Compound, Symmetry, System, measured, Theory, Remark, Result
MoNb₂Ta, #71, in the unit cell of HfNb₂Mo, -, r2SCAN, -, calculated band gap Eg 0.00 eV
Si₂Sr, #164, -, Si2Sr (P4132): volume = 23.26 Å³/atom (diffraction), LDA, -, cell volume per atom 22.2 Å³ per atom
RuY₂Zn, #123, -, -, PBEsol, -, "elastic stiffness constant C33 108.9 GPa; elastic stiffness constant C44 38.28 GPa; directionally averaged bare plasma frequency 5.234 eV; ħω_p,ab 5.239 eV; intraband plasma frequency ωp (E ∥ c) 5.226 eV; direction-averaged ρλ 10.47 10⁻¹⁶ Ω m²"
CCaInSr₂, #123, -, -, r2SCAN, -, cell volume per atom 30.3 Å³ per atom
half-Heusler NbRuSb, #216, -, -, PBEsol, without LO-TO splitting, highest optical phonon frequency at Γ 233 1/cm
BeCsP, #194, -, -, LMBJ, -, directionally averaged hole effective mass (harmonic mean) 0.505 m_e
LiO₆ScSn₂, #146, under uniaxial strain of +2.4% in the [0001] direction, -, HSE06, -, calculated Eg (direct) 4.330 eV; strain energy Es 4.117 meV atom⁻¹; uniaxial stress (tension positive) 4.825 GPa
Y₂Zn₂Zr₃, #160, in the unit cell of La₂Zr₃Zn₂, -, r2SCAN+SOC, "doubtful: the average over energy may be far from the value at the Fermi level itself, and can even change the other way", electronic DOS in a window of about ±0.2 eV centered on the Fermi energy 0.636 states/eV per atom